{"formula": "KGaSnSe4", "sg": "I222, orthorhombic", "xc": "AM05", "volume [Å³/atom]": 32.8}
{"formula": "NaCl-type lanthanum monotelluride", "xc": "r2SCAN+D4", "volume [Å³/atom]": 33.9, "experimental value": "volume 33.32 Å³/atom (diffraction)"}
{"formula": "alpha-sodium tetraborate", "xc": "B3LYP", "volume [Å³/atom]": 11.8, "experimental value": "volume 10.13 Å³/atom (diffraction)"}
{"formula": "B2 ScAl", "sg": "Pm-3m, cubic", "xc": "AM05", "volume [Å³/atom]": 18.7}
{"formula": "L12 ZrRh3", "sg": "Pm-3m, cubic", "xc": "GGA-PBE", "volume [Å³/atom]": 15.5, "experimental value": "volume 14.68 Å³/atom (diffraction)"}
{"formula": "zirconium silicon sulfide", "sg": "P4/nmm, tetragonal", "xc": "LAK", "volume [Å³/atom]": 17.6, "experimental value": "volume 16.86 Å³/atom (diffraction)"}
{"formula": "tetragonal Nb5Ge3", "xc": "vdW-DF2", "volume [Å³/atom]": 18.0}
{"formula": "half-Heusler YNiSb", "xc": "HSE", "volume [Å³/atom]": 21.0, "experimental value": "volume 20.96 Å³/atom (diffraction)"}
{"formula": "Re2P", "sg": "Pnma, orthorhombic", "xc": "optB88-vdW", "volume [Å³/atom]": 14.0, "experimental value": "volume 13.62 Å³/atom (diffraction)"}
{"formula": "VAu2", "sg": "Cmcm, orthorhombic", "xc": "BLYP", "volume [Å³/atom]": 18.1, "experimental value": "volume 15.93 Å³/atom (diffraction)"}
{"formula": "MnB4", "sg": "P21/c", "xc": "SCAN", "volume [Å³/atom]": 7.1, "experimental value": "MnB4 (C2/m): volume 7.33 Å³/atom (diffraction)"}
{"formula": "2H-tin disulfide", "sg": "P-3m1, trigonal", "xc": "r2SCAN0", "volume [Å³/atom]": 24.2}